Calculated properties

| Crystal | Symmetry | System | Method | Remark | Result | measured |
|---|---|---|---|---|---|---|
| Pb₃Ga₄Al₆GeO₂₀ | C2/m | - | r²SCAN | - | enthalpy of formation -2.47 eV atom⁻¹ | - |
| Ca₂PbS₃ | P3̄m1 | - | r²SCAN+rVV10 | - | enthalpy of formation -1.87 eV atom⁻¹ | - |
| Nd₂BiO₂ | I4/mmm | - | r²SCAN+rVV10 | - | spin polarization of the current (negative for minority spin) 0.00 %; root mean square Fermi velocity 11.07 10⁵ m/s; smallest principal plasma frequency 0.24 eV; ρλ product 27.9 10⁻¹⁶ Ω m²; ρλ figure of merit along the optimum axis 18.6 10⁻¹⁶ Ω m²; maximum plasma frequency over all directions 5.40 eV | - |
| SiB₄O₈ | P4₃22 | - | DD-r²SCANH | - | calculated band gap 11.23 eV | - |
| PdRe2O8 | C2/c | - | vdW-DF3-opt2 | - | density 5.81 g cm⁻³; energy relative to competing phases 44 meV/atom | - |
| Zn₃Ga₉O₁₆ | P4̄m2 | - | r²SCAN | - | average volume per atom 10.5 Å^3/atom | - |
| HoNbB₄ | P6/mmm | - | PBEsol | - | electrical resistivity of a square nanowire 8 nm wide at 300 K 21.2 micro-ohm cm | - |
| Na₅Ca₂N | R3̄m | - | r²SCAN | - | electrical resistivity due to phonon scattering at 300 K along the least resistive direction 3.49 micro-ohm cm | - |
| Po3Se4 | C2/c | - | r²SCAN+rVV10 | - | plasma frequency along the b axis 3.39 eV; intraband plasma frequency for c-axis polarisation 4.72 eV; maximum plasma frequency over all directions 4.79 eV | - |
| Zn₂AlPTe₂ | Cmc2₁ | - | r²SCAN | - | average volume per atom 25.6 Å^3/atom | - |
| Bi₅Sb₃C₆H₁₂Te₁₀Cl₄ | P1 | - | rev-vdW-DF2 | - | average volume per atom 22.6 Å^3/atom | - |
| HfTi₂Nb₄Mo | C2/m | (712̄)-oriented surface | r²SCAN | - | work function 4.44 eV | - |
| Cd₂AuGaTe₄ | I4̄2m | - | r²SCAN+rVV10 | - | magnetic moment 0.00 μB per atom | - |
| Tc₂CuIn₈ | P4/mmm | - | PBEsol | - | enthalpy of formation 0.02 eV atom⁻¹ | - |
| Re2RuOs | P-6m2 | - | r²SCAN | - | magnetic moment 0.00 μB per atom | - |
| HoScHg | Pnma | (210)-oriented surface | PBEsol | - | work function 3.69 eV | - |
| Ni₂Pd₃ | C2/m | - | r²SCAN | - | average volume per atom 13.4 Å^3/atom | - |
| ZnGaON | P3m1 | - | HSEsol | - | calculated band gap 2.69 eV | - |
| CdZnSb3As | P21/c | - | AMSET without the carriers' screening of phonons (r²SCAN's bands fitted to HSE06's, with spin-orbit coupling) | - | electron mobility at 600 K (AMSET) 257 cm2/V·s; peak n-type thermoelectric power factor S²σ at 600 K from AMSET 24.1 μW/(cm K²); AMSET-predicted Seebeck coefficient α at 600 K for 10¹⁹ cm⁻³ electron doping -273 μV/K; zT_max (n-type, 600 K, assumed κ_lat) 0.94; second-best-axis μn at 600 K computed with AMSET 175 cm2/V·s; electron POP scattering rate at 600 K (undoped crystal) 22.3 per ps | - |
| GaSbO4 | I41md | temperature: 300 | r²SCAN | - | largest eigenvalue of κ_lat (r2SCAN, phonon BTE, T = 300 K) 27.82 W/mK; Tr(κL)/3 of the isotopically pure material at 300 K (BTE, r2SCAN functional) 25.04 W/mK; 4ph scattering rate Γ_4ph normalised by the total rate for heat-carrying modes at 300 K (BTE with r2SCAN force constants) 3.1 %; Λ50 at 300 K (phonon BTE, r2SCAN) 65.5 nm; r2SCAN phonon thermal conductivity in the a direction at 300 K from Boltzmann transport theory 23.28 W/mK; lattice contribution to the thermal conductivity along b at 300 K (Boltzmann transport, r2SCAN meta-GGA) 23.28 W/mK | - |
| ZrSi2-type titanium digermanide | - | - | r²SCAN | - | average volume per atom 16.1 Å^3/atom | TiGe2 (Fddd): volume 15.97 Å³/atom (diffraction) |
| LaOS | Cmce | - | r²SCAN's bands fitted to HSE06's (with spin-orbit coupling) | - | band gap used in the calculation (HSE06 with spin-orbit coupling) 2.49 eV | - |
| LiAg3Ni2O6 | C2/m | - | r²SCAN+U | - | calculated direct gap Eg^dir 0.92 eV | - |
| Be4Al4C2Se3S3 | Pmm2 | - | r²SCAN | - | average volume per atom 15.8 Å^3/atom | - |
| α-V₃S | - | - | r²SCAN | - | magnetic moment 0.00 μB per atom | - |
| FeCrO3 | R3c | (11-20) surface | r²SCAN+U | - | E_surf 1.82 J/m2 | - |
| BiSb₃Te₆ | P2₁/m | - | r²SCAN+rVV10 | - | density 6.53 g cm⁻³; energy relative to competing phases 40 meV/atom; atomization energy per atom 2.72 eV atom⁻¹ | - |
| GaAl4N5 | I-4m2 | (101) surface | r²SCAN | may be polar | E_surf 2.81 J/m2 | - |
| Ag₃VSe₄ | P4̄3m | - | r²SCAN+rVV10 | - | average volume per atom 28.3 Å^3/atom | - |
| BiAsO₃ | P2₁/m | - | HSE06 | - | average volume per atom 15.2 Å^3/atom | - |
| Hf2Ti2Al3 | P6/mmm | - | r²SCAN, at 300 K with vibrations | - | phonon-corrected volume V at 300 K from the r2SCAN meta-GGA 17.72 Å^3/atom | - |
| tungsten trioxide | P2₁/c | - | r²SCAN+U | - | bulk modulus B0 48 GPa | - |